{"formula": "cupric oxide", "case": "2D sheet", "xc": "PBE", "density of states within about 0.4 eV of the Fermi level [states/eV per atom]": 0.487}
{"formula": "wurtzite lithium fluoride", "xc": "HSE06@PBE", "theoretical band gap [eV]": 9.8, "lab value": "LiF (Fm-3m): band gap 13.6 eV (direct, at zone centre)"}
{"formula": "MgGeN2", "sg": "P3m1", "case": "-2% biaxial strain in the (0001) plane", "xc": "PBEsol", "volume [Å³/atom]": 12}
{"formula": "Pd", "sg": "Fm-3m", "xc": "r2SCAN", "volume [Å³/atom]": 15, "lab value": "volume 14.71 Å³/atom (diffraction)"}